| crystal | symmetry | case | theory | result | lab value |
|---|---|---|---|---|---|
| CaScCF | R-3m | - | DFT-r2SCAN | D$_{calc}$ 3.15 g cm⁻³; formation energy ΔE$_{cp}$ relative to the most competing phases 116 meV per atom; cohesive energy E$_{c}$ 5.44 eV/atom | - |
| WInO | P-3 | - | DFT-r2SCAN | ΔE$_{f}$ -0.92 eV/atom | - |
| VZn2 | I4/mmm | - | DFT-r2SCAN | site magnetic moment (max.) 1.62 Bohr magnetons; saturation magnetic polarisation J$_{s}$ 0.00 T; absolute value of the spin polarization at E$_{F}$ 0.00 %; FM stabilisation energy against the most favourable competing order -141.1 meV per magnetic atom | - |
| Ga$_{2}$Ge$_{7}$ | R-3m | - | PET-MAD, harmonic, on a structure that the potential relaxed and DFT didn't | MLIP-predicted lowest ω$_{opt}$(Γ) (< 0 if imaginary) 27 cm^-1; maximum phonon frequency at Γ from a machine-learned interatomic potential (no NAC) 288 cm^-1; lowest vibrational wavenumber among modes that double the unit cell (machine-learned force field, negative when imaginary) 14 cm^-1; largest imaginary phonon frequency from a machine-learning potential (given as negative, 0 if none) 0 cm^-1; maximum phonon frequency (machine-learning potential) 288 cm^-1; first moment of the normalised phonon DOS from a machine-learned potential 175 cm^-1 | - |
| Co$_{13}$K$_{11}$O$_{24}$ | P1 | - | r2SCAN+U | computed smallest direct band-gap energy E$_{g}$,dir 1.34 eV | - |
| Ba$_{3}$SeO$_{6}$ | R-3 | - | DFT-HSE06 | computed smallest direct band-gap energy E$_{g}$,dir 4.67 eV | - |
| V$_{3}$O$_{4}$ | P2/c | - | DFT-r2SCAN | Li intercalation capacity 61 mAh/g; maximum lattice strain upon complete lithium intercalation 1.0 % | - |
| Al$_{9}$Ga$_{6}$IrSc$_{16}$ | Fm-3m | - | DFT-r2SCAN | G-modulus 39.9 GPa; Young modulus 103 GPa | - |
| Nb$_{2}$BiO$_{7}$ | P1 | - | r2SCAN+rVV10 | volume 12.5 Å³/atom | - |
| ilmenite-type MnNiO$_{3}$ | - | - | r2SCAN+U | volume 9.5 Å³/atom | - |
| HfNi$_{3}$O$_{5}$ | P2$_{1}$/c | - | r2SCAN+U | site magnetic moment (max.) 1.67 Bohr magnetons; saturation magnetic polarisation J$_{s}$ 0.00 T; FM stabilisation energy against the most favourable competing order -91 meV per magnetic atom | - |
| ScGeBO$_{5}$ | P2$_{1}$2$_{1}$2$_{1}$ | - | DFT-r2SCAN | ΔE$_{f}$ -2.62 eV/atom | - |
| InGa2Ge3 | R3m | - | DFT-r2SCAN | volume 23.3 Å³/atom | - |
| Pb3TiO6 | Cmc21 | - | DFT-HSE06 | computed energy band gap 1.96 eV | - |
| Li6O2(O2) | C2/m | - | DFT-r2SCAN | formation energy ΔE$_{cp}$ relative to the most competing phases 55 meV per atom; cohesive energy E$_{c}$ 3.83 eV/atom | - |
| BaVSe4 | P31c | - | DFT-r2SCAN | ΔE$_{f}$ -1.24 eV/atom | - |
| TiZnN$_{2}$ | Pmc2$_{1}$ | - | DFT-r2SCAN | ε$_{elec}$ from r2SCAN 7.38 | - |
| W$_{2}$V$_{2}$O$_{9}$ | R-3c | - | DFT-HSE06 | magnetic moment per atom 0.00 μB/atom | - |
| AlFe$_{2}$S$_{4}$ | R3m | - | DFT-r2SCAN | computed energy band gap 0.00 eV | - |
| Ga$_{7}$Te$_{10}$ | R32 | - | r2SCAN+rVV10 | ΔE$_{f}$ -0.39 eV/atom | formation enthalpy -958 kJ/mol (relying on a tabulated enthalpy of Ga₂Te₃, at 298 K, by the electromotive force method) |
| Nb$_{2}$O$_{3}$ | C2/c | (101) surface plane | DFT-r2SCAN | work function φ 4.27 eV | - |
| K$_{14}$AgBiO$_{20}$P$_{4}$ | P1 | - | DFT-r2SCAN | D$_{calc}$ 3.16 g cm⁻³; formation energy ΔE$_{cp}$ relative to the most competing phases 45 meV per atom; cohesive energy E$_{c}$ 4.27 eV/atom | - |
| Lu$_{5}$Gd$_{3}$O$_{12}$ | R-3 | - | DFT-r2SCAN | ΔE$_{f}$ -3.80 eV/atom | - |
| In$_{3}$Cs$_{2}$ | I4/mmm | - | r2SCAN+rVV10 | D$_{calc}$ 5.15 g cm⁻³; formation energy ΔE$_{cp}$ relative to the most competing phases -30 meV per atom; cohesive energy E$_{c}$ 2.21 eV/atom | - |
| S$_{6}$O$_{18}$ | R-3 | - | r2SCAN+D4 | G-modulus 5 GPa; Young modulus 14 GPa | - |
| RuNb$_{2}$MgSe$_{6}$ | C2/m | - | r2SCAN+rVV10 | computed energy band gap 0.83 eV | - |
| Hf2TaC | C2/m | no spin | DFT-r2SCAN | D$_{calc}$ 13.55 g cm⁻³; cohesive energy E$_{c}$ 7.60 eV/atom; D(E$_{F}$) 0.753 per eV per atom | - |
| Co$_{2}$CaN$_{2}$ | P-3m1 | (01-11) surface plane | DFT-r2SCAN | surface formation energy 0.84 J/m2 | - |
| Al2TeS5 | P1 | - | r2SCAN+rVV10 | ΔE$_{f}$ -0.73 eV/atom | - |
| ordered GeSe$_{0.5}$S$_{0.5}$ | Pmc2$_{1}$ | - | r2SCAN+rVV10 | static ε$_{r}$ 19.4 | - |
| ordered Zr$_{0.5}$Ti$_{0.5}$O$_{2}$ | P2/c | - | DFT-HSE06 | computed smallest direct band-gap energy E$_{g}$,dir 5.09 eV | Zr0.5Ti0.5O2 (alloy, Pbcn): band gap 3.65 eV (diffuse reflectance at room temperature) |
| NiAs-type NiSe | - | - | r2SCAN+rVV10 | volume 15.9 Å³/atom | volume 15.51 Å³/atom (diffraction) |